DFT results

* UPTe (I4/mmm): r²SCAN magnetic moment 0.00 μB/atom; vs experiment: saturation moment per atom 0.4567 μB (5 K, spontaneous moment from easy-axis magnetisation)
* Ag₄TeS (C2/c): r²SCAN EFG V_zz (Te) 15.6 ×10²¹ V/m², (V_xx − V_yy)/V_zz at the Te site 0.65, EFG V_zz (S) -6.84 ×10²¹ V/m², (V_xx − V_yy)/V_zz at the S site 0.42, S quadrupolar coupling magnitude 11.5 MHz, highest pure quadrupole resonance frequency of sulfur 5.90 MHz
* Cs₃AsTe₃ (C2/m): r2SCAN+rVV10 average Cs Bader charge 0.77 e, average As Bader charge 0.10 e, average Te Bader charge -0.80 e
* brezinaite (Cr₃S₄): r²SCAN magnetic moment 0.00 μB/atom